We ran MACE-MPA-0 (machine-learned potential) on CuAu-ordered copper indium sulfide (remark: without LO-TO splitting) and found that its highest Γ-point phonon frequency is 283 cm-1. Experiment gives CuInS2 (I-42d) a highest zone-centre phonon of 328 cm⁻¹ (infrared spectroscopy).
When Ba2MgTe2F2 (P-4m2) is calculated with HSE06, the lowest zone-center optical phonon frequency (negative if imaginary) is 60.50 cm-1.
We ran revPBE0 on KNa2Au3SbP (R3m) and found that its formation energy referenced to the R-3m phases of KNa2Au3P2 and KNa2Au3Sb2 is 8.259 meV atom⁻¹.
We ran PET-OMAD-S (machine-learned potential) on MgZn3Hg2S5Se (Cm) and found that its bulk modulus B is 63 GPa.